Computed values

[PET-MAD-S 1.6 (machine-learned potential)] orthorhombic HfTi3Ge4 (space group Pmmm, No. 47): volume = 16.5 Å³/atom
[r2SCAN] gamma-ZrH (space group P42/mmc), +0.8% biaxial strain in the (001) plane: volume = 13.2 Å³/atom [observed: unstrained ZrH (P42/mmc): volume = 13.01 Å³/atom (diffraction)]
[PBEsol] Na3NiO2 (space group P42/mnm), no spin: volume = 15.3 Å³/atom
[PBEsol] WV3O8 (space group P2/m): volume = 10.1 Å³/atom
[PBEsol] rhombohedral InGa3BSb5 (space group R3m, No. 160): volume = 27.5 Å³/atom
[optB86b-vdW] hexagonal SnSi2 (space group P6/mmm, No. 191): volume = 20.3 Å³/atom
[SevenNet-0 (machine-learned potential)] monoclinic Mg2AgGaSeO3 (space group Cm, No. 8): volume = 15.5 Å³/atom
[SevenNet-l3i5 (machine-learned potential)] La2Y3LuO9 (space group P3m1), -1.6% biaxial strain in the (10-10) plane: volume = 14.5 Å³/atom
[PBEsol+D3] monoclinic BaN6 (barium diazide) (space group P21/m, No. 11): volume = 15.8 Å³/atom
[PBEsol] orthorhombic GaAlBi2 (space group Ama2, No. 40): volume = 31.9 Å³/atom
[r²SCAN+rVV10] rhombohedral Ga3B4N4P3 (space group R3m, No. 160): volume = 11.3 Å³/atom
[PET-OMat-S (machine-learned potential)] Cu2SiSe2Te (space group Imm2): volume = 23.0 Å³/atom